We ran r²SCAN on Ca2Au3ZnGa4 (P-4m2) and found that its wavelength of the reflectance dip is 680 nm and its R at the reflectance dip is 58 %. When Sr6NiIn2 intermetallic (P21/c, #14) is calculated with r²SCAN, the nearest-neighbour bond length d(Sr–Ni) is 2.84 angstrom and the nearest-neighbour bond length d(Sr–In) is 3.50 angstrom. We ran r²SCAN on bcc chromium metal and found that its B/G is 0.88, its longitudinal sound velocity is 6.38 km s⁻¹, its shear wave velocity is 4.29 km s⁻¹, its mean sound velocity vm is 4.69 km s⁻¹, its Debye temperature is 594 K and its amorphous limit of the lattice thermal conductivity is 1.5 W m⁻¹ K⁻¹. In experiments on it, the longitudinal speed of sound is 6850 m/s (A2 (bcc), 323 K), the transverse speed of sound is 4.03 km/s (polycrystal, 293 K) and the Debye temperature is 630 K (compiled low-temperature limit). When MgHf5 intermetallic (P-62m, #189) is calculated with r²SCAN, the calculated band gap is 0.00 eV. We ran r²SCAN shifted to the HSE06 gap with spin–orbit coupling on AgBi2InSe5 (silver bismuth indium selenide) (Cmc21, #36) and found that its long-wavelength refractive index is 3.48, its high-frequency relative permittivity is 12.1, its 589 nm refractive index is 4.63, its Δn (long-wavelength limit) is 0.287, its birefringence value (Δn) at λ = 589 nm is 0.425 and its lowest photon energy with direct absorption coefficient α_dir ≥ 1 μm⁻¹ is 1.32 eV. When ordered Mg7Hf0.5Zr0.5 (Pm, #6) is calculated with r²SCAN, the calculated band gap with SOC is 0.00 eV. When Y4MnZn intermetallic (P-1, #2) is calculated with r²SCAN, the DOS at EF is 0.79 per eV per atom. We ran r²SCAN on Ba6Zn2Al intermetallic (Immm, #71) and found that its 5p-projected electron count per Ba site in the occupied bands is 6.0, its occupied Ba 5p band center relative to the Fermi level is -14.43 eV, its 3d-projected electron count per Zn site in the occupied bands is 10, its occupied Zn 3d band center relative to the Fermi level is -7.25 eV, its 3p-projected electron count per Al site in the occupied bands is 3.4 and its occupied Al 3p band center relative to the Fermi level is -0.74 eV. When CaCu2Au4 intermetallic (I4/mmm, #139) is calculated with r²SCAN, the plasma frequency ωp is 5.77 eV, the rms electron group velocity at EF is 7.97 ×10⁵ m/s, the bulk resistivity × electron mean free path is 12.7 ×10⁻¹⁶ Ω m², the min. plasma freq. is 5.40 eV, the maximum plasma frequency is 5.95 eV and the figure of merit ρλ along the optimal transport axis is 12.2 ×10⁻¹⁶ Ω m². When BaRhBi (C2/m) is calculated with r²SCAN+rVV10, the principal component of the electric field gradient at the bismuth site is 33.0 ×10²¹ V/m², the asymmetry parameter of the electric field gradient at Bi is 0.55, the magnitude of the Bi quadrupole coupling constant is 337 MHz and the position of the highest-frequency peak in the bismuth NQR spectrum is 54.8 MHz. We ran HSE06 on WMo3Se2S6 (P-6m2) and found that its calculated smallest direct gap is 1.06 eV, its calculated band gap with SOC is 0.77 eV and its calculated minimum direct band gap with spin-orbit coupling is 0.77 eV. When Sc11In9Ga4 intermetallic (Cmmm, #65) is calculated with r²SCAN, the V/N is 21.2 A^3/atom. When Y2IrPtAl4 intermetallic (Amm2, #38) is calculated with r²SCAN, the interband contribution to ε2 at 0.5 eV is 38, the interband contribution to ε2 at 0.75 eV is 30, the interband contribution to ε2 at 1 eV is 23, the interband contribution to ε2 at 1.25 eV is 19, the interband contribution to ε2 at 1.5 eV is 18 and the interband contribution to ε2 at 2 eV is 20. We ran r²SCAN on Y2CoPtAl4 intermetallic (Amm2, #38) and found that its interband contribution to ε2 at 0.5 eV is 45, its interband contribution to ε2 at 0.75 eV is 32, its interband contribution to ε2 at 1 eV is 21, its interband contribution to ε2 at 1.25 eV is 17, its interband contribution to ε2 at 1.5 eV is 23 and its interband contribution to ε2 at 2 eV is 19. When Ti3Co intermetallic (I-42m, #121) is calculated with r²SCAN, the magnetization M is 0.00 μB per atom. We ran r²SCAN on Ti4ZnAlN2 (titanium zinc aluminum nitride) (P-6m2, #187) and found that its unscreened free-electron (Drude) plasma energy is 2.40 eV, its smallest principal Drude plasma energy ħω_p is 1.74 eV, its energy of the lowest plasmon mode is 15.59 eV, its absorptance averaged over the solar spectrum in the opaque limit is 45 %, its visible transmittance T_vis at a film thickness of 10 nm is 25 % and its width of the hyperbolic frequency range is 0.00 eV. When LiAgPb2F6 (lithium silver lead fluoride) (R-3, #148) is calculated with r²SCAN with spin–orbit coupling, the energy separation of the spin-split valence bands is 0.00 meV, the valence-band linear Rashba/Dresselhaus spin-splitting coefficient is 0.00 eV Å, the spin-orbit-induced spin splitting in the conduction band is 0.00 meV and the conduction-band spin-splitting coefficient α is 0.00 eV Å. When V6CoRh5 (Immm) is calculated with r²SCAN, the principal component of the electric field gradient at the cobalt site is 1.30 ×10²¹ V/m², the asymmetry parameter of the electric field gradient at Co is 0.26, the magnitude of the Co quadrupole coupling constant is 13.2 MHz and the position of the highest-frequency peak in the cobalt NQR spectrum is 2.81 MHz. We ran r²SCAN+U+rVV10 on CaPbMnCl6 (calcium lead manganese chloride) (P-31c, #163) and found that its energy offset ΔE to the next same-spin valence band is 0.24 eV. When Sc6MgBi2 intermetallic (P-62m, #189) is calculated with r²SCAN, the enthalpy of formation is -0.36 eV/atom. We ran r²SCAN on Sc2ZrZn (P4/mmm) and found that its slope of ln(magnetic moment) vs. ln(volume) is 8.83 and its bulk modulus B is 73.8 GPa. We ran r²SCAN+rVV10 shifted to the HSE06 gap on C6H4N2O7U (C2) and found that its index of refraction at 589 nm along a principal axis tilted 30° from a is 1.63, its principal refractive index at 589 nm (axis inclined 17° to c) is 1.77 and its refractive index along the b axis at 589 nm is 1.82. We ran r²SCAN+U on CaCrF6 (calcium chromium fluoride) (R-3, #148) and found that its magnetization M is 0.25 μB per atom. When Ag3CuF8 (silver copper fluoride) (C222, #21) is calculated with r²SCAN+U, the μ_Cu is 0.79 μ_B.